First-principles data

cobalt niobium sulfide CoNb3S6 (P6322), +1.5% biaxial strain in the (0001) plane; GFN1-xTB (tight binding); V/N 15.5 Å³ per atom
Ge1 Hf2 O6 (P-3m1); MACE-MPA-0 (machine-learned potential); V/N 10.4 Å³ per atom
sodium magnesium zinc arsenide Na2MgZnAs2 (P-4m2), -1% biaxial strain in the (001) plane; PBEsol; V/N 20.8 Å³ per atom
Na3Eu3GeAs4 (P63mc); PBE+U; V/N 27.9 Å³ per atom
tungsten niobium silicide W3NbSi8 (P2/m); PET-OMAD-S (machine-learned potential); V/N 13.6 Å³ per atom
Cu2In3Sn intermetallic (Amm2), at 1.5 GPa; PBEsol; V/N 19.8 Å³ per atom
Ga5AlN6 (Cm), -2.4% biaxial strain in the (001) plane; GFN1-xTB (tight binding); V/N 12.4 Å³ per atom
Y6Ni2Cd intermetallic (Immm); PBE; V/N 25.4 Å³ per atom
scandium mercury aluminum carbide Sc6HgAlC2 (P4/mmm), -1.5% biaxial strain in the (001) plane; PET-OMat-S (machine-learned potential); V/N 18.1 Å³ per atom
As1 Ba2 Cl2 Cs1 (P-6m2), +2.25% uniaxial strain along [11-20]; PBE; V/N 40.0 Å³ per atom
MgAl2SnO6 (R32), at 8 GPa; CHGNet 0.3.0 (machine-learned potential); V/N 9.5 Å³ per atom
vanadium selenide V2Se5 (I4/mmm), at 2 GPa; PET-MAD-S 1.6 (machine-learned potential); V/N 32.5 Å³ per atom
InAlO3 (R3m), -1.5% biaxial strain in the (10-10) plane; PBE; V/N 11.1 Å³ per atom
B-V2O5; LAK; V/N 10.4 Å³ per atom [measured: V2O5 (Pmmn): volume = 12.65 Å³/atom (diffraction)]
Ta2O5 (Pmm2), +2% biaxial strain in the (100) plane; PBE; V/N 13.2 Å³ per atom [measured: unstrained Ta2O5 (Pmmm): volume = 12.73 Å³/atom (diffraction)]
willemite-II Si3N4 (I-43d); PET-OMat-S+D3(BJ) (machine-learned potential); V/N 9.6 Å³ per atom [measured: Si3N4 (P63/m): volume = 10.40 Å³/atom (295 K, diffraction)]